Calculated properties

When high quartz (SiO2) (-0.8% (0001) biaxial strain) is calculated with Vashishta (force field), the volume is 13 Å³ per atom. Measurements on unstrained SiO2 (P6222) find a volume of 13.23 Å³/atom (diffraction).

We ran PET-OMat-S (machine-learned potential) on InGaPSb (space group P3m1) (-2.4% (0001) biaxial strain) and found that its volume is 27 Å³ per atom.

We ran rSCAN on WMoSe2Te2 (space group Imm2) and found that its calculated smallest direct gap is 1.015 eV.

When Ga3As2Sb (space group Imm2) (+0.75% (001) biaxial strain) is calculated with DFT (PBEsol), the volume is 25 Å³ per atom.

When MoTiC2 (space group P-6m2) is calculated with LDA (VWN), the density of states within about 0.2 eV of the Fermi level is 0.400 states/eV per atom and the mean Fermi velocity is 5.703 10⁵ m/s.

We ran PET-MAD-S 1.6 (machine-learned potential) on Sc2InAlN4 (space group P2/m) and found that its volume is 11 Å³ per atom.

We ran PW91 on L10 PdZn and found that its density of states within about 0.2 eV of the Fermi level is 0.215 states/eV per atom and its mean Fermi velocity is 11.24 10⁵ m/s.

When ZnGa2 (space group P4/mmm) is calculated with DFT (PBE), the density is 6.205 g/cm³, the mean distance to the nearest neighbour is 2.676 Å, the lattice constant a is 2.937 Å and the mean distance from the Zn site to its 12 nearest neighbours is 2.842 Å.